DFT results

Crystal	Space group	Case	observed	Method	Remark	Theoretical band gap [eV]
WSTe	P63mc	-	-	GW (G₀W₀@PBE)	-	0.80
Sr₂MnWO₆	Fm-3m, #225	-	-	DFT-r2SCAN	-	0.00
ordered Zr<sub>0.5</sub>Ti<sub>0.5</sub>TaW	Pmma	1 + 1 superlattice	-	DFT-PBEsol	-	0.00
indium(II) sulfide	-	atomically thin sheet, two layers, parallel, S over S	-	DFT (LDA)	-	1.37
VSSe	-	sheet	-	LDA (VWN)	doubtful	0.00
ordered Ba<sub>0.5</sub>Sr<sub>0.5</sub>Hf<sub>0.5</sub>Zr<sub>0.5</sub>O<sub>3</sub>	P4/mmm	2 + 2 superlattice	-	HSE06@PBE	-	5.17
Nb4AlGaC2	P-6m2	1 + 1 superlattice	-	AM05	-	0.00
MoVS<sub>2</sub>Se<sub>2</sub>	P3m1	-	-	DFT (LDA)	-	0.00
gallium mononitride	-	-	band gap 3.4 eV (hexagonal)	HSE06@PBE	-	3.20
HfSeTe	-	atomically thin sheet, two layers, parallel, Te over Se	-	PBE+rVV10L	-	0.00
AlBSb<sub>2</sub>	P-4m2	-	-	DFT-PBEsol	-	0.00
SnHfO4	Cmmm	-	-	DFT-PBE	-	2.15
Sc<sub>2</sub>In	P6<sub>3</sub>/mmc	-	-	DFT-PBEsol	-	0.00
InGaSSe	-	sheet	-	r²SCAN+D3(BJ)	-	2.34
cadmium diiodide	-	atomically thin sheet, two layers, turned 180°, I over I	-	DFT (LDA)	-	2.13
HCaOCl	P6<sub>3</sub>mc	-	-	HSE06@PBE	-	6.84
Bi<sub>2</sub>Zn	I4/mmm	-	-	DFT-r2SCAN	-	0.00
ordered PbHf<sub>0.5</sub>Zr<sub>0.5</sub>O<sub>3</sub>	P4mm	2 + 2 superlattice	-	HSE06@PBE	-	3.37
TiSnO<sub>4</sub>	Cmmm	1 + 1 superlattice	-	PBE0	-	3.96
chalcopyrite silver thioaluminate	-	-	band gap 3.13 eV (single crystal, room-temperature gap)	HSE06@PBE	-	3.11
TaTiNb<sub>2</sub>Re<sub>4</sub>	P2/m	1 + 1 superlattice	-	DFT-PBE	-	0.00
ordered Ba<sub>0.5</sub>Sr<sub>0.5</sub>PtAs<sub>0.5</sub>P<sub>0.5</sub>	P3m1	1 + 1 superlattice	-	SCAN	-	0.00
ordered Hf<sub>0.5</sub>Ti<sub>0.5</sub>Ge	Amm2	-	-	r²SCAN+rVV10	doubtful	0.00
Sc<sub>2</sub>InN<sub>3</sub>	P3m1	-	-	GW (G₀W₀@PBEsol)	-	2.42
TaWSi<sub>2</sub>C<sub>4</sub>	I-4	1 + 1 superlattice	-	DFT-PBEsol	-	0.00
Sb2SSeTe	-	sheet, two layers, turned 180°, Te over Sb	-	PBE+D3	-	0.32
Sb<sub>2</sub>SeTe<sub>2</sub>	-	atomically thin sheet, two layers, parallel, Se over Te	-	DFT (LDA)	-	0.37
RuPtIr2Co2	Pm	1 + 1 superlattice	-	DFT-PBEsol	-	0.00
ordered Ba<sub>0.5</sub>Sr<sub>0.5</sub>Zr<sub>0.5</sub>Ti<sub>0.5</sub>O<sub>3</sub>	Pmm2	2 + 2 superlattice	-	DFT-PBEsol	-	2.44
YTaO4	I-4m2	-	YTaO4 (phase not stated): optical gap 5.0 eV (luminescence excitation spectrum)	HSE06@PBE	-	4.43
aluminium nitride	-	-	band gap 6.2 eV (2H, direct)	DFT (LDA)	-	4.20
NaAgAu<sub>2</sub>O<sub>2</sub>	Cmme	2 + 2 superlattice	-	HSE06@PBE	-	2.04